Computed values

## TlZn2Nb in P4/mmm
vdW-DF-cx results
cell volume per atom: 16.8 Å3/atom

## CeCs2I5Br in Cm
r2SCAN results
cell volume per atom: 46.7 Å3/atom

## MgSiAsP in I212121, m/n superlattice, m = 1, n = 1
r2SCAN results
cell volume per atom: 22.0 Å3/atom

## Cu3YAsP in P-3m1, m/n superlattice, m = 2, n = 2
r2SCAN results
cell volume per atom: 15.5 Å3/atom

## AuCuAgI4 in I-4
GFN1-xTB (tight binding) results
cell volume per atom: 33.4 Å3/atom

## MoTe2F in R-3m
PET-MAD-S 1.6 (machine-learned potential) results
cell volume per atom: 23.7 Å3/atom

## L12 Co3Ti in Pm-3m
SOGGA results
cell volume per atom: 11.0 Å3/atom
expt.: volume = 11.80 Å³/atom (diffraction)

## Au2Ti in Cmcm
EAM (force field) results
cell volume per atom: 17.7 Å3/atom
expt.: Au2Ti (I4/mmm): volume = 16.74 Å³/atom (diffraction)

## K2Na2PoTe in P4/nmm, 2 + 2 superlattice
r2SCAN results
cell volume per atom: 36.1 Å3/atom

## MgPbSeTe in P63mc
PET-OMat-S (machine-learned potential) results
cell volume per atom: 33.1 Å3/atom

## GaInHf4C2 in R-3m, m/n superlattice, m = 1, n = 1
PBEsol results
cell volume per atom: 16.5 Å3/atom

## CuNiLa2As2 in P-6m2
r2SCAN results
cell volume per atom: 21.1 Å3/atom

## Pt6SnPb in Fm-3m, 1 + 1 superlattice
PBEsol results
cell volume per atom: 16.5 Å3/atom

## Fe3Ir in P63/mmc
r2SCAN results
cell volume per atom: 11.0 Å3/atom

## ZrCo2Si2 in I4/mmm
PBEsol results
cell volume per atom: 13.2 Å3/atom

## Sc2Cu4Al3Ga3 in P6/mmm, 1 + 1 superlattice
PBEsol results
cell volume per atom: 15.3 Å3/atom